Calculated properties

According to r²SCAN, a substitutional chlorine impurity at the sulfur site (site 1 of 3) in orthorhombic copper zinc germanium sulfide (1 in 16) has a ΔE_sub of 0.64 eV.
According to r2SCAN+SOC, the (010) facet of Ti2Te3 in C2/m (3.7 Å film) has a calculated smallest valence-to-conduction band gap at the same k-point of 0.361 eV.
According to AM05, Pt2Ru in I4/mmm has an electronic density of states near the Fermi level (within about 0.4 eV) of 1.364 states/eV per atom.
According to HSE, ordered Cs0.5Rb1.5CaH4 in Amm2 has an average nearest-neighbor distance around Rb (CN = 9) of 3.153 Å.
At the OFR2 level, In2Ag3Au2 in C2/m (remark: doubtful: it includes the strain energy of another functional's geometry) shows an E_f of -0.09 eV/atom.
At the r²SCAN level, Ta3LiO8 in P2_1/c shows a highest Γ-point phonon frequency of the simulation cell of 924.8 cm-1.
At the HISS level, the (010) facet of Al5Cu2NiIr2 in Amm2 (6.3 Å film) shows a calculated band gap Eg of 0.00 eV.
At the GGA-PBEsol level, As substituting for P (7-fold site) in Sc3P2 in Pnma (1 in 16) shows an electronic density of states near the Fermi level (within about 0.4 eV) of 0.757 states/eV per atom.
According to MS0, a neutral Pd vacancy in TaPdCu4 in F-43m (24-atom cell) has an electronic density of states near the Fermi level (within about 0.4 eV) of 0.478 states/eV per atom.
According to r²SCAN, the (100) facet of Pt2La2Ca in P4/mbm (7.9 Å film) has a mean nearest-neighbor separation of 2.991 Å, a slab thickness d between the centres of the outermost atoms of 6.814 Å and a shortest interatomic distance of 2.952 Å.
At the LDA level, the (11-20) facet of CsO3Cl in R3m (12.7 Å film) shows a valence band maximum below the vacuum level of 6.60 eV.
At the r²SCAN level, ZrSrN2 in Imma shows an electronic density of states near the Fermi level (within about 0.4 eV) of 0.169 states/eV per atom.
According to HSE, neutral antisite phosphorus on the antimony sublattice (site 4 of 5) in Ga3In3PSb5 in Cm (36-atom cell, from the pure elements) (remark: doubtful: it includes the strain energy of another functional's geometry) has a defect formation energy of -0.22 eV.
According to r²SCAN, a substitutional titanium impurity at the yttrium site (next to 6 Se) in ordered YSe0.75S0.25 in Pm-3m (1 in 16) (remark: doubtful) has a ΔE_sub of 2.10 eV.
At the GGA-PBEsol level, ordered In0.6Al0.4As0.2Sb0.8 in C2 shows a calculated smallest valence-to-conduction band gap at the same k-point of 0.289 eV.
At the GGA-PBEsol level, the (010) surface of TiPt2 in Immm (11.3 Å film) shows an electronic density of states near the Fermi level (within about 0.2 eV) of 0.865 states/eV per atom.
According to vdW-DF2, Ir4Co8NiPt in C2 has a total magnetic moment per atom of 0.73 μB/atom.
At the r2SCAN+rVV10 level, a substitutional scandium impurity at the titanium site (site 1 of 2) in Ti2NbSi3C6 in P3m1 (1 in 6) shows an electronic density of states near the Fermi level (within about 0.4 eV) of 0.179 states/eV per atom.
According to N12, NiBa3O4 in R-3c has a largest local spin magnetic moment μ_spin of 1.188 μ_B.
According to rev-vdW-DF2, a substitutional antimony impurity at the germanium site (site 1 of 5) in Mo3VGe5Si3 in Pm (1 in 10) has an electronic density of states near the Fermi level (within about 0.4 eV) of 0.211 states/eV per atom.
At the HSE03 level, the (010) facet of Al2InAs3 in Cc (12.3 Å film) shows a calculated band gap Eg of 1.58 eV.
According to r²SCAN, a neutral vacancy on the oxygen sublattice (site 2 of 6) in BaSe2Mo2O11 in Cmc2_1 (32-atom cell) has an average outward relaxation of the first-neighbor shell around the defect of 0.162 Å and a maximum change in position of a host atom of 0.237 Å.
At the r²SCAN level, a substitutional hafnium impurity at the tantalum site (next to 8 Ta) in Mo5Ta7 in Cmmm (1 in 14) shows an electronic density of states near the Fermi level (within about 0.4 eV) of 0.827 states/eV per atom.
According to GGA-PBEsol, the (110) facet of PbSbO2I in P2_1/m (11.0 Å film) has a surface energy γ of 0.38 J m-2.
At the r²SCAN level, a substitutional platinum impurity at the zinc site (site 2 of 2) in monoclinic zinc diarsenide (1 in 8) shows a calculated ε(lowest unoccupied) − ε(highest occupied) of 0.000 eV.
According to HSE, the (110) facet of IrZrHf2N in Cmcm (12.4 Å film) (remark: doubtful: it includes the strain energy of another functional's geometry) has a surface energy γ of 2.26 J m-2.
According to GGA-PBEsol, Ir7Y4Ge6 in Im-3m has a Voigt-Reuss-Hill Poisson ratio ν_VRH of 0.247.
When undoped CuGeO3 (Pmma) is measured, the optical gap is 3.5 eV (roughly, at an unstated temperature, from the absorption edge). According to HISS, Li substituting for Ge in orthorhombic CuGeO3 in Pmma (1 in 6) (remark: not the ground state) has a calculated largest gap near EF of 2.327 eV, a calculated ε(lowest unoccupied) − ε(highest occupied) of 1.228 eV, a total spin magnetic moment of the cell of 5 μ_B and a largest local spin magnetic moment μ_spin of 0.838 μ_B.
According to LDA, a neutral vacancy on the gallium sublattice (site 1 of 2) in AlGa2BP4 in P3m1 (32-atom cell) (remark: doubtful) has a total spin magnetic moment of the cell of 1.044 μ_B.
At the GGA-PBEsol level, InZnCaBa in F-43m shows a bulk modulus K of 31 GPa.
At the HSE level, a substitutional copper impurity at the cobalt site in L12 Pt3Co (1 in 8) shows an electronic density of states near the Fermi level (within about 0.4 eV) of 0.527 states/eV per atom, a DOS spin polarization near EF of -0.02 %, a total spin magnetic moment of the cell of 22.2 μ_B and a largest local spin magnetic moment μ_spin of 2.490 μ_B.
According to mBEEF, Cd2Th in P6/mmm (remark: doubtful) has an electronic density of states near the Fermi level (within about 0.2 eV) of 0.848 states/eV per atom and a ⟨vF⟩ of 4.214 10⁵ m/s.